Task: estimate the PET-MAD-S 1.6+D3(BJ) (machine-learned potential) result for ordered Sb2Se1.5Te1.5 (C2/m).
Answer: cell volume per atom 30 Å3/atom

Q: What does DFT (PBE) give for PbSi2N4 (Cc)?
A: The cell volume per atom is 12 Å3/atom.

Q: What does PET-MAD-S 1.6 (machine-learned potential) give for PtAs (P6_3/mmc)?
A: The cell volume per atom is 18 Å3/atom.

Q: What does DFT (PBE) give for strontium hydride (Fm-3m)?
A: The cell volume per atom is 17 Å3/atom.
Measurements on SrH2 (Pnma) find a volume of 14.93 Å³/atom (293 K, diffraction).